When Ca2AuN (space group R3m) is calculated with DFT-HSE06 (remark: doubtful: the result may have an error that comes from the set-up or the analysis), the calculated smallest valence-to-conduction band gap at the same k-point is 1.254 eV.
We ran DFT-PBEsol on BaRhIrSn2 (space group I-4m2) and found that its atomic volume is 23.3 Å³ per atom.
When InGaAl4As6 (space group P3m1) is calculated with HLE17, the calculated smallest valence-to-conduction band gap at the same k-point is 0.874 eV.
We ran DFT-HSE06 on ordered PtSi0.5Ge0.5 (space group Pmc21) and found that its electronic DOS in a window of about ±0.4 eV centered on the Fermi energy is 0.207 states/eV per atom, its Hill shear modulus is 64.48 GPa, its E_Hill is 172.4 GPa, its max. Γ phonon freq. (computed cell) is 393.6 1/cm, its mixing energy relative to PtSi and PtGe in the Pnma structure is 14.22 meV/atom and its Poisson's ratio (Voigt–Reuss–Hill average) is 0.337.
When Ba4Y3LuO10 (space group Cm) is calculated with DFT-r2SCAN, the lowest q = 0 optical phonon frequency ν_opt (minus sign if imaginary) is 63.85 1/cm, the mean clamped-ion dielectric constant is 3.726 and the long-wavelength index of refraction (isotropic average) is 1.930.
We ran DFT-PBEsol on TiTa2Nb3 (space group P4/mmm) (uniaxially strained by -3% along [110]) and found that its lowest q = 0 optical phonon frequency ν_opt (minus sign if imaginary) is 50.14 1/cm.
We ran MACE-MPA-0 (machine-learned potential) on HfPtSi (space group P-62m) and found that its lowest q = 0 optical phonon frequency ν_opt (minus sign if imaginary) is 60.89 1/cm.
When VTaRh6 (space group P4/mmm) is calculated with DFT (LDA), the electronic DOS in a window of about ±0.2 eV centered on the Fermi energy is 0.515 states/eV per atom.
When In3Ga3As4Bi2 (space group P3m1) is calculated with DFT-PBEsol, the ΔEf is -0.08 eV atom⁻¹.
We ran r²SCAN+D3(BJ) on anatase-type zirconium oxide and found that its calculated smallest valence-to-conduction band gap at the same k-point is 4.718 eV. Experimentally, ZrO2 (monoclinic, P21/c) has a smallest direct gap of 5.3 eV (electron energy loss spectroscopy).
When BaPtAs2 (space group Cmcm) is calculated with SevenNet-l3i5 (machine-learned potential), the atomic volume is 24.0 Å³ per atom.
When SrLaAgSe3 (space group Cmcm) is calculated with r²SCAN+D3(BJ)-ATM, the directional harmonic mean hole mass ⟨1/mh*⟩⁻¹ is 0.759 m₀.
When Zn5HgO6 (space group C2/m) is calculated with DFT (LDA), the atomic volume is 10.3 Å³ per atom.
When ordered Sn0.2Ge0.4Si0.4 (space group Cm) is calculated with DFT-r2SCAN, the atomic volume is 23.8 Å³ per atom.
When C14 zirconium dialuminide (space group P63/mmc) is calculated with BEEF-vdW, the atomic volume is 17.7 Å³ per atom.
We ran MS-B86bl on wolframite-type indium orthoniobate (remark: doubtful: it includes the strain energy of another functional's geometry) and found that its ΔEf is -2.13 eV atom⁻¹.
We ran DFT-HSE06 on MgB2Se3S (space group Cm) and found that its calculated band gap Eg is 2.31 eV.
We ran DFT-PBEsol on NiAuSn4 (space group P4/mmm) and found that its C33 is 123.5 GPa, its C44 is 5.43 GPa, its direction-averaged Drude plasma frequency is 6.621 eV, its free-carrier plasma energy in the ab plane is 6.629 eV, its ħω_p,c is 6.605 eV and its ⟨ρλ⟩ (orientational average) is 10.61 10⁻¹⁶ Ω m².
When Al5Si (space group Cmmm) is calculated with DFT-r2SCAN, the λ is 0.622 and the average distance an electron travels between collisions at 300 K is 13.49 nm.
When YInF4 (space group C2/c) is calculated with PET-MAD-S 1.6 (machine-learned potential) (remark: without LO-TO splitting), the highest optical phonon frequency at Γ is 541 1/cm.
When Sr2Au2ZnSi5 (space group Amm2) is calculated with DFT-PBEsol, the lowest q = 0 optical phonon frequency ν_opt (minus sign if imaginary) is 69.02 1/cm.
When ZnHfO3 (space group R-3) is calculated with B1WC, the calculated band gap Eg is 5.43 eV.
When Cu2CdSiS2Te2 (space group C2) is calculated with DFT-r2SCAN, the atomic volume is 23.2 Å³ per atom.
We ran HISS on Al3N2Sb (space group I-4m2) and found that its electronic DOS in a window of about ±0.2 eV centered on the Fermi energy is 0.270 states/eV per atom.
When TaMoIr2 (space group Pmmm) is calculated with DFT (LDA) (remark: doubtful: it includes the strain energy of another functional's geometry), the ΔEf is -0.43 eV atom⁻¹.
We ran DFT-HSE06 on RbKNaRhH6 (space group P3m1) and found that its polycrystalline transverse sound velocity is 1.927 km s⁻¹ and its Debye temperature derived from elastic moduli is 245.0 K.
When silver aluminum oxide (space group P63/mmc) (under +1.12% shear between [11-20] and [0001]) is calculated with PET-OMat-S (machine-learned potential), the average κL at 300 K is 34.27 W m⁻¹ K⁻¹, the lattice thermal conductivity κ⊥ (normal to c) at 300 K is 35.99 W m⁻¹ K⁻¹, the κL along the c axis at 300 K is 30.85 W m⁻¹ K⁻¹ and the κl,avg (300 K, no isotope scattering) is 34.77 W m⁻¹ K⁻¹.
When SrO4 (space group C2/c) is calculated with DFT-PBEsol, the polycrystalline transverse sound velocity is 2.322 km s⁻¹ and the Debye temperature derived from elastic moduli is 338.2 K.
When Cr2FeCoAl8 (space group I4/mmm) is calculated with PBEsol+DMFT (remark: not the ground state), the largest paramagnetic-state d-shell local moment at long times is 1.779 Bohr magnetons and the max. d-shell μ_inst is 2.548 Bohr magnetons.
When AuPS2 (space group Pm) is calculated with optB86b-vdW, the lowest q = 0 optical phonon frequency ν_opt (minus sign if imaginary) is 96.35 1/cm.
When Fe2P2O7 (space group C2/m) is calculated with DFT-r2SCAN, the ΔEf is -2.02 eV atom⁻¹.
When B4 magnesium selenide is calculated with GW (G0W0 from r²SCAN), the calculated band gap Eg is 4.32 eV. In the lab, MgSe (zincblende, F-43m) shows a band gap of 4.0 eV.